Computed values

Compound & Space group & System & Functional & Result & experiment \\
\hline
orthorhombic Nb3GaSi & Cmmm & - & r2SCAN & phonon contribution to the resistivity at T = 300 K along the best-conducting axis 32.12 uOhm cm & - \\
tetragonal barium tritelluride & P-421m & - & r2SCAN & atomic volume 36.2 Å³/atom & - \\
orthorhombic Ba3AlP3 & Cmce & - & r2SCAN & formation energy per atom -1.24 eV atom⁻¹ & - \\
(02-21)-oriented rhombohedral V3Mo3Si2 surface & R32 & - & r2SCAN & surface formation energy 3.13 J/m^2 & - \\
monoclinic Be2Ge2AsP3 & C2 & - & HSE06 & atomic volume 17.9 Å³/atom & - \\
monoclinic Ta2Te2S & P21/m & - & r2SCAN & volumetric mass density 9.45 g/cm^3; formation energy with respect to competing phases 64 meV/atom; E_coh 5.30 eV atom⁻¹; Fermi-level density of states 0.34 per eV per atom & - \\
chalcopyrite copper gallium sulfide & - & - & ensemble Monte Carlo (on r2SCAN's valleys corrected by HSE06) & average electron velocity over the first 50 nm at 100 kV/cm and 600 K 1.84 10⁷ cm/s; drift velocity of electrons at 600 K in an electric field of 100 kV/cm 0.79 10⁷ cm/s & - \\
rhombohedral Ba2PbCeO6 & R-3 & - & HSE06 & atomic volume 16.2 Å³/atom & - \\
SrMg2Ga2N4 & P4/m & temperature: 300 & HSE06 & lattice thermal conductivity along the most conductive direction at 300 K from the Boltzmann transport equation with HSE06 12.86 W m⁻¹ K⁻¹; Tr(κL)/3 of the isotope-pure crystal at 300 K from the phonon Boltzmann equation with HSE06 7.69 W m⁻¹ K⁻¹; proportion of heat-carrying phonon scattering due to 4-phonon interactions at 300 K (Peierls-Boltzmann equation, HSE06 hybrid functional) 9.4 %; Λ50 at 300 K (phonon BTE, HSE06) 22.6 nm; a-axis lattice thermal conductivity at 300 K (BTE, HSE06) 4.87 W m⁻¹ K⁻¹; lattice thermal conductivity κb at 300 K from HSE06 BTE calculations 4.87 W m⁻¹ K⁻¹ & - \\
orthorhombic Y2NiGaGe5 & Amm2 & - & r2SCAN & relative spread of the superconducting gap over the Fermi surface (r2SCAN, with any SOC correction) 65 %; London magnetic penetration depth of the defect-free crystal 59 nm; ξ0 (clean limit, r2SCAN + any SOC correction) 223 nm; λ × mean-squared phonon energy from r2SCAN (SOC correction included, if any) 148 meV²; r2SCAN logarithmically averaged phonon energy ħω_log, with the spin-orbit coupling correction if any 13.2 meV & - \\
(10-10)-oriented hexagonal Mg2Ni3Zn surface & P63/mmc & without spin polarization & r2SCAN & surface formation energy 1.59 J/m^2 & - \\
rhombohedral Mn5Co2 & R-3m & - & r2SCAN & highest magnetic moment on any atom 3.48 Bohr magnetons; Js 0.00 T; unsigned degree of spin polarisation at EF 0.00 % & - \\
hexagonal LuZn3P3 & P63/mmc & - & HSE06 & calculated smallest direct gap 2.09 eV & - \\
monoclinic MgBe2Se3 & Cc & - & G0W0@r2SCAN (with r2SCAN's spin-orbit coupling added) & calculated Eg^dir (G0W0+SOC) 4.66 eV; calculated G0W0+SOC direct–fundamental gap difference 0.37 eV & - \\
orthorhombic molybdenum dioxide & Pnma & - & r2SCAN+U & atomic volume 11.9 Å³/atom & MoO2 (P21/c): volume = 10.96 Å³/atom (diffraction) \\
Al2BiAs & I-42d & (001) surface & r2SCAN+rVV10 & surface formation energy 0.92 J/m^2 & - \\